Ag3CuS2 (silver copper sulfide) (space group R-3m, rhombohedral)
functional: r²SCAN
volume: 24 Å³/atom
lab value: Ag3CuS2 (I41/amd): volume 18.41 Å³/atom (diffraction)

GaAlN2 (space group R3m), at 6 GPa
functional: evGW0@r2SCAN
calculated smallest direct gap: 4.755 eV

Rb2AlH5 (rubidium aluminum hydride) (space group P4/mmm, tetragonal)
functional: r²SCAN
volume: 17 Å³/atom

PbGeTe4 (space group I422, tetragonal)
functional: DFT-LDA
lowest optical phonon at the zone centre (negative if imaginary): -90.85 cm⁻¹

RhP (rhodium phosphide) (space group Cmcm, orthorhombic)
functional: GGA-PBEsol
density: 7.361 g/cm³
mean distance to the nearest neighbour: 2.290 Å
lattice constant a: 3.544 Å
lattice constant b: 7.832 Å
lattice constant c: 4.352 Å
mean distance from the Rh site to its 5 nearest neighbours: 2.368 Å

Rb-K-Cd-Bi compound Rb2K2CdBi2 (space group R-3m, rhombohedral)
functional: PET-OMat-S (machine-learned potential)
shear modulus (Hill average): 5.54 GPa
Young's modulus (Hill average): 13.98 GPa
elastic constant C11: 18.40 GPa
elastic constant C12: 5.75 GPa
elastic constant C13: 4.04 GPa
elastic constant C33: 23.72 GPa

LaYOs4 (space group F-43m)
functional: PBEsol+SOC
density of states within about 0.2 eV of the Fermi level: 1.016 states/eV per atom

Mg-Ru-Al compound MgRuAl (space group Pmmm, orthorhombic)
functional: SCAN
formation energy: -0.4 eV/atom

YPt3P (space group P4mm), -3% biaxial strain in the (001) plane
functional: PET-MAD-S 1.6 (machine-learned potential)
remark: without LO-TO splitting
highest zone-center phonon frequency: 433 cm-1

Rb2Li2GeO4 (space group C2/m)
functional: r²SCAN
formation energy: -1.7 eV/atom

ordered Ta0.5Nb0.5Mo2 (space group P-3m1, trigonal)
functional: AM05
density of states within about 0.2 eV of the Fermi level: 0.506 states/eV per atom

La-Ag-Zn compound LaAgZn2 (space group R3m, rhombohedral)
functional: GGA-PBEsol
elastic Debye temperature: 200.7 K

SrIrGe3 (strontium iridium germanide) (space group I4mm, tetragonal)
functional: HSE
calculated band gap: 0.0 eV

Eu-Zn-In compound EuZn3In (space group I4mm, tetragonal)
functional: HSEsol
calculated band gap: 0.0 eV

NaNbS2 (sodium niobium sulfide) (space group P-6m2, hexagonal)
functional: MACE-MPA-0+D3(BJ) (machine-learned potential)
volume: 18 Å³/atom
lab value: NaNbS2 (P63/mmc): volume 17.81 Å³/atom (diffraction)

Y-Pd-Al compound Y3PdAl5 (space group P-62m, hexagonal)
functional: HSE
remark: doubtful: it includes the strain energy of another functional's geometry
formation energy: -0.8 eV/atom

BaSrCdAs2 (space group Cmc21), -2% biaxial strain in the (001) plane
functional: mBJ
calculated smallest direct gap: 1.340 eV

C2H6Zn (space group P2_1/c, monoclinic), at 1 GPa
functional: DFT-LDA
calculated band gap: 4.1 eV

MgB2C2 (space group Pnnm, orthorhombic)
functional: DD-r2SCANH
calculated band gap: 2.4 eV

CdMgSSe (space group R3m, rhombohedral), under biaxial strain of -1.5% in the (0001) plane
functional: DFT-LDA
energy relative to the unstrained cell: 3.425 meV/atom
mean in-plane stress, positive in tension: -1.477 GPa

CaNiOS (space group Cmc2_1, orthorhombic)
functional: r²SCAN
formation energy: -1.7 eV/atom

Ag4Ge2TeS5 (space group Cm)
functional: HSE
calculated band gap: 1.6 eV

Rb2Mg2H4ClF (space group I4/mmm, tetragonal)
functional: vdW-DF2
formation energy: -1.2 eV/atom

LaAlTe2 (space group Pm)
functional: DFT-LDA
remark: doubtful
hole mass (harmonic mean over directions): 0.123 m_e